Compound	Method	Theoretical band gap [eV]	experiment
chalcopyrite cadmium germanium arsenide	HSE	0.5	band gap = 0.57 eV